{"formula": "trigonal Ga3AlAs3Sb", "sg": "P3m1", "case": "(11-20) slab, 8.3 Å film", "xc": "PBE+D4", "electron affinity χ [eV]": 3.78}
{"formula": "monoclinic Ga3SeS2", "sg": "C2/m", "case": "two-dimensional (2D) nanosheet, 1 layer", "xc": "vdW-DF-cx", "electron affinity χ [eV]": 3.66}
{"formula": "rutile TiO2", "sg": "P42/mnm", "case": "(100) slab, 6.9 Å film", "xc": "r2SCAN+rVV10", "electron affinity χ [eV]": 5.60, "measured": "TiO2 (rutile, P42/mnm): electron affinity 3.9 eV (approximate)"}
{"formula": "InGa2PAs2", "sg": "I-4m2", "case": "(100) surface, 4.0 Å film", "xc": "PBEsol", "electron affinity χ [eV]": 3.87}
{"formula": "hexagonal ZnTe", "sg": "P63mc", "case": "(11-20) slab, 4.4 Å film", "xc": "LDA", "electron affinity χ [eV]": 2.99, "measured": "ZnTe (F-43m): electron affinity 3.53 eV"}
{"formula": "orthorhombic Cd3Se2S", "sg": "Cmc21", "case": "(010) slab, 11.0 Å film", "xc": "r²SCAN", "electron affinity χ [eV]": 4.38}
{"formula": "monoclinic BiSbSeTe2", "sg": "P21/m", "case": "two-dimensional (2D) nanosheet, 2 layers", "xc": "HSE06", "electron affinity χ [eV]": 4.39}
{"formula": "MoSSe", "sg": "Cm", "case": "sheet, 2 layers", "xc": "rev-vdW-DF2", "remark": "doubtful", "electron affinity χ [eV]": 4.37}
{"formula": "zinc-blende GaAs", "sg": "F-43m", "case": "(110) slab, 22.4 Å film", "xc": "PBE", "electron affinity χ [eV]": 4.32, "measured": "electron affinity 4.07 eV (single crystal, (110) face, photoelectric threshold minus gap)"}
{"formula": "Si2N2O", "sg": "Cmc21", "case": "(110) surface, 4.7 Å film", "xc": "PBE+D2", "electron affinity χ [eV]": 3.44}
{"formula": "orthorhombic GeSi3", "sg": "Fmm2", "case": "(100) slab, 7.8 Å film, hydrogen-capped", "xc": "LDA", "electron affinity χ [eV]": 3.39}
{"formula": "monoclinic GeAs", "case": "two-dimensional (2D) nanosheet, 1 layer", "xc": "r2SCAN+D3(BJ)", "electron affinity χ [eV]": 3.68}
{"formula": "hexagonal KSrCO3F", "sg": "P-6m2", "case": "(11-20) slab, 13.1 Å film", "xc": "r²SCAN", "electron affinity χ [eV]": 1.46}
{"formula": "trigonal AlB2P3", "sg": "P3m1", "case": "(11-20) slab, 6.8 Å film", "xc": "PBE+D3", "electron affinity χ [eV]": 4.69}
{"formula": "orthorhombic SrSnO3", "sg": "Pnma", "case": "(001) slab, 11.6 Å film", "xc": "PBEsol+D3(BJ)", "electron affinity χ [eV]": 4.73}
{"formula": "W2MoTeS3Se2", "case": "sheet", "xc": "r²SCAN", "remark": "doubtful", "electron affinity χ [eV]": 3.61}
{"formula": "orthorhombic ZnSb", "sg": "Pbca", "case": "(010) surface, 11.7 Å film", "xc": "HSE06@PBE", "electron affinity χ [eV]": 3.92}
{"formula": "orthorhombic SiCO4", "sg": "C2221", "case": "(110) slab, 13.5 Å film", "xc": "r²SCAN", "electron affinity χ [eV]": 5.43}
{"formula": "tetragonal HfZrO4", "sg": "I41/a", "case": "(110) slab, 5.4 Å film", "xc": "RPBE", "electron affinity χ [eV]": 2.18}
{"formula": "ferroelectric LiNbO3", "case": "(11-20) slab, 5.1 Å film", "xc": "HSE06@PBE", "electron affinity χ [eV]": 2.29, "measured": "LiNbO3 (R3c): electron affinity 1.5 eV"}
{"formula": "orthorhombic BaCl2", "sg": "Pnma", "case": "(001) surface, 18.7 Å film", "xc": "HSE06@PBE", "electron affinity χ [eV]": 1.13}
{"formula": "rhombohedral MgCdTe2", "sg": "R3m", "case": "(11-20) slab, 11.4 Å film", "xc": "SCAN", "electron affinity χ [eV]": 3.64}
{"formula": "tetragonal BiOBr", "sg": "P4/nmm", "case": "two-dimensional (2D) nanosheet, 2 layers", "xc": "rVV10", "electron affinity χ [eV]": 5.19}
{"formula": "GeSb2SeTe3", "case": "sheet", "xc": "PBE+D2", "remark": "doubtful", "electron affinity χ [eV]": 4.00}